Compound & Space group & System & Method & Remark & Formation energy [eV atom⁻¹] & measured \\
\hline
Na5InSe2S2 & P21 & - & MACE-MPA-0 (machine-learned potential) & - & -1.02 & - \\
Sb2STe2 & R3m & - & MACE-MPA-0+D3(BJ) (machine-learned potential) & - & -0.19 & - \\
In₃Ni₂ & P3̄m1 & - & PBE+D2 & doubtful: it includes the strain energy of another functional's geometry & 0.00 & formation enthalpy = -104 kJ/mol, or -0.215 eV per atom (at 298 K) \\
Cs2MnS2 & Ibam & - & PBE & - & -0.97 & - \\
Sn₂CuAu & Pnnm & - & LDA & doubtful: it includes the strain energy of another functional's geometry & -0.05 & - \\
PbNb₆Si & Pm3̄ & - & PBE & - & -0.07 & - \\
GdScO3 & Pnma & - & PBE & - & -3.49 & - \\
HfZrTa2O8 & I-4 & - & MACE-MPA-0 (machine-learned potential) & - & -3.09 & - \\
Zr8SiCN6 & C2/m & - & r2SCAN & - & -1.47 & - \\
Ge₂BiSb₃Te₈ & Pm & nanosheet, 1L nanosheet & LDA & doubtful: it includes the strain energy of another functional's geometry & -0.05 & - \\
VMo2ReS8 & - & sheet & PBE & - & -0.84 & - \\
PbFCl-type BaHCl & - & - & PBEsol & - & -1.66 & - \\
Al₂NiCo & P2₁ & - & PBE & doubtful: it includes the strain energy of another functional's geometry & -0.51 & - \\
FeSb2 & Pnnm & - & r2SCAN & doubtful: it includes the strain energy of another functional's geometry & 0.13 & formation enthalpy = -15.1 kJ/mol (298 K) \\
monoclinic GaInO₃ & C2/m & - & PBEsol & - & -1.82 & - \\
HfZrTiS6 & R3 & - & LDA & doubtful: it includes the strain energy of another functional's geometry & -1.72 & - \\
Ni₂Pt₂MoTi & Cm & - & PBEsol & - & -0.50 & - \\
RuCoPt3Al5 & Amm2 & - & PET-OMat-S (machine-learned potential) & - & -0.85 & - \\
tetragonal BiOCl & P4/nmm & - & SevenNet-0+D3(BJ) (machine-learned potential) & - & -1.45 & formation enthalpy = -366.9 kJ/mol, or -1.268 eV/atom (298.15 K) \\
NbTa₂Si₆ & C222 & - & PET-OMat-S (machine-learned potential) & - & -0.49 & - \\
SnTaSi₈C₁₀ & Pm & - & MACE-MPA-0 (machine-learned potential) & - & -0.05 & - \\
NbTiSn₂Ba₄O₁₂ & I4/mmm & - & SevenNet-l3i5 (machine-learned potential) & - & -2.57 & - \\
TiZrBiNaO₆ & Cm & - & LAK & doubtful: it includes the strain energy of another functional's geometry & -2.71 & - \\
ZnHfO3 & R3c & - & r2SCAN & doubtful: it includes the strain energy of another functional's geometry & -2.86 & - \\